HgSeTeZn (P3m1) was studied in GGA-PBEsol, where its V/N equals 28.3 Å^3/atom.
AlBrF (P-1) was studied in rev-vdW-DF2, where its V/N equals 21.9 Å^3/atom.
CCrNTi3 (Amm2) was studied in MACE-MPA-0 (machine-learned potential), where its V/N equals 11.8 Å^3/atom.
Within r²SCAN, HgMg3Se8Zn4 (P3m1) (-3% biaxial strain in the (0001) plane) is found to have a V/N of 23.9 Å^3/atom.
CMnY (P42/mmc) was studied in r²SCAN (remark: not the ground state), where its V/N equals 16.6 Å^3/atom.
Within GGA-PBEsol, AuBiNa2 (Cmcm) is found to have a V/N of 26.1 Å^3/atom.
AsGa3PSb (P3m1) (P3m1 order with 17% unlike pairs) was studied in GGA-PBEsol, where its V/N equals 23.7 Å^3/atom.
Within r2SCAN+D4, C13H10N4O5 (C2) is found to have a V/N of 9.6 Å^3/atom. In experiments on it, the volume is 9.89 Å³/atom (120 K, diffraction).
Within MACE-MPA-0 (machine-learned potential), B3CsS5 (P1) (-3% uniaxial strain along [100]) is found to have a V/N of 24.2 Å^3/atom.
F5In2OW (I4mm) was studied in PET-OMat-S (machine-learned potential), where its V/N equals 20.9 Å^3/atom.
Cd2OSe (I-42d) (at 2 GPa) was studied in SevenNet-l3i5+D3(BJ) (machine-learned potential), where its V/N equals 21.1 Å^3/atom.
Within MACE-MPA-0 (machine-learned potential), ScHf3Co8 (R3m) is found to have a V/N of 13.6 Å^3/atom.
Within rev-vdW-DF2, SnGeO3 (R-3) (-1% uniaxial strain along [11-20]) is found to have a V/N of 15.1 Å^3/atom.
BMg2N3Zn (P63/mmc) was studied in HSE, where its V/N equals 12.1 Å^3/atom.
Within r²SCAN, Ag3Pt5 (Amm2) is found to have a V/N of 15.9 Å^3/atom.
Sb2ZnZr6 (P-62m) was studied in GGA-PBEsol, where its V/N equals 21.3 Å^3/atom.